Task: estimate the rev-vdW-DF2 result for BaPdAlSi₂ in I4mm.
Answer: calculated energy gap 0.00 eV

Q: What does PET-MAD-S 1.6 (machine-learned potential) give for MgCu2SiSeTe3 in Cm (+0.75% biaxial strain in the (001) plane)?
A: The ΔE vs. the undeformed cell is 0.569 meV per atom and the mean in-plane normal stress in the tension-positive convention is 0.456 GPa.

Q: What does QSGW give for MgCN$_2$ in P6$_3$/mmc, hexagonal (applied [1-100]–[0001] shear of +2.25%)?
A: The calculated energy gap is 7.07 eV.

Q: What does GGA-PBEsol give for Ti$_2$Ru$_3$Sb$_2$ in R3m, rhombohedral?
A: The hole effective mass m$_h$* harmonically averaged over directions is 0.689 m_0, the Hill shear modulus is 89.66 GPa, the modulus of elasticity (Hill average) is 233.4 GPa, the elastic modulus C$_{11}$ is 327.6 GPa and the elastic modulus C$_{12}$ is 139.0 GPa.

Q: What does r²SCAN+D3(BJ) give for GaPSiS in P3m1, trigonal?
A: The calculated energy gap is 1.21 eV.

Task: estimate the r²SCAN result for LiLa2O3H in Immm.
Answer: cell volume per atom 12.4 Å³ per atom

Task: estimate the PET-OMAD-S (machine-learned potential) result for Si$_5$C in Imm2, orthorhombic (pressure: 3 GPa).
Answer: cell volume per atom 15.8 Å³ per atom

Q: What does HSE06 give for KMg$_4$SbBi$_2$ in P4/mmm, tetragonal (+2.4% axial strain along [001] at fixed cross-section)?
A: The softest optical mode frequency at q = 0 (negative if unstable) is 40.15 cm⁻¹.

Task: estimate the PET-OMAD-S (machine-learned potential) result for Sn4S5 in I4/m (+2.4% biaxial strain in the (110) plane) (remark: without LO-TO splitting).
Answer: top zone-centre optical mode 210 cm⁻¹

Q: What does r²SCAN give for MnSnNi$_{10}$ in C2/m, monoclinic?
A: The calculated energy gap is 0.00 eV.

Task: estimate the BEEF-vdW result for Y2C electride in R-3m (+0.8% biaxial strain in the (0001) plane).
Answer: softest optical mode frequency at q = 0 (negative if unstable) 125.4 cm⁻¹

Q: What does HSE06+D3(BJ) give for rhombohedral WS$_2$ (pressure: 6 GPa)?
A: The calculated E$_g$^dir is 2.537 eV.
Experiment gives WS2 (3R, R3m) at ambient pressure a smallest direct gap of 2.06 eV (77 K, A exciton transition energy, exciton binding not added).

Task: estimate the GGA-PBEsol result for YAgOSe in R-3m, rhombohedral.
Answer: Debye temperature Θ$_D$ from the average sound velocity 316.0 K

Task: estimate the r²SCAN+D4 result for K4ZnSb2 in R-3m.
Answer: static ε$_r$ 7.7

Task: estimate the HSE06 result for Ba$_4$Hf$_3$O$_{10}$ in I4/mmm, tetragonal.
Answer: cell volume per atom 15.4 Å³ per atom

Task: estimate the GGA-PBEsol result for NiSbO$_2$ in C222$_1$, orthorhombic.
Answer: magnetization M 0.26 μB per atom

Q: What does r²SCAN give for ordered Cd$_{0.25}$Zn$_{0.75}$O in R3m, rhombohedral?
A: The calculated energy gap is 0.54 eV.
As measured, Cd0.25Zn0.75O (alloy, P63mc) has a band gap of 2.46 eV (film, near-band-edge luminescence).

Q: What does LDA give for CsRb2Br3 in P-3m1?
A: The CBM effective mass is 0.34 m_0.

Q: What does optB88-vdW give for ordered In$_{0.4}$Al$_{0.6}$As$_{0.6}$P$_{0.4}$ in R3m, rhombohedral?
A: The CBM effective mass is 0.10 m_0.

Q: What does r²SCAN give for Ba$_2$Ag$_5$LaSe$_5$S in Cm, monoclinic ((010) biaxial strain, ε = +1%)?
A: The lattice parameter a is 14.56 angstrom, the lattice parameter b is 4.364 angstrom, the length of lattice vector c is 11.70 angstrom, the mass per unit volume is 6.179 g/cc, the average distance from each atom to its closest neighbor is 2.748 angstrom and the shortest bond length from Ba to its first coordination sphere is 3.297 angstrom.

Task: estimate the SG4 result for GaAl5N5Sb in R3.
Answer: hole effective mass m$_h$* harmonically averaged over directions 0.839 m_0

Q: What does SOGGA give for YCu2Zn3 in P6/mmm?
A: The E$_{form}$ is -0.32 eV per atom.

Q: What does PBEsol+DMFT give for Fe$_2$Zn$_2$Ge in P-3m1, trigonal?
A: The largest local d moment surviving at long times in the paramagnet is 1.378 μB, the largest instantaneous d-electron local moment is 2.069 μB and the mass enhancement m*/m is 3.589.

Q: What does SCAN give for ordered PbSnSe$_{0.5}$S$_{0.5}$Te in P2/m, monoclinic?
A: The cell volume per atom is 29.8 Å³ per atom.

Q: What does r²SCAN give for CdAlGaSe3Te in P1 (+3% biaxial strain in the (100) plane) (remark: without LO-TO splitting)?
A: The top zone-centre optical mode is 348 cm⁻¹.

Q: What does GGA-PBEsol give for VMnAl in I4mm, tetragonal (remark: without LO-TO splitting)?
A: The top zone-centre optical mode is 416 cm⁻¹.

Q: What does CHGNet 0.3.0+D3(BJ) (machine-learned potential) give for chalcopyrite CuGaSe$_2$ (+1.6% axial strain along [100] at fixed cross-section) (remark: without LO-TO splitting)?
A: The top zone-centre optical mode is 190 cm⁻¹.
As measured, unstrained CuGaSe2 (chalcopyrite, I-42d) has a highest zone-centre phonon of 273 cm⁻¹ (single crystal, E mode, Raman).

Q: What does HSEsol give for CuCdAs in P63mc?
A: The calculated energy gap is 0.00 eV.

Task: estimate the PET-OMat-S (machine-learned potential) result for TiAuAl in P6$_3$/mmc, hexagonal.
Answer: cell volume per atom 16.5 Å³ per atom

Task: estimate the GW (G0W0@r²SCAN) result for Al$_2$CS in P-4m2, tetragonal (pressure: 3 GPa).
Answer: calculated energy gap 1.43 eV

Q: What does HSE06 give for CaSnS$_2$ in P4/mmm, tetragonal ((001) biaxial strain, ε = -3%)?
A: The cell volume per atom is 22.7 Å³ per atom.

Q: What does PET-OMat-S (machine-learned potential) give for Nb4VCr in Amm2?
A: The v$_t$ (polycrystal) is 1.632 km/s and the Debye temperature Θ$_D$ from the average sound velocity is 217.4 K.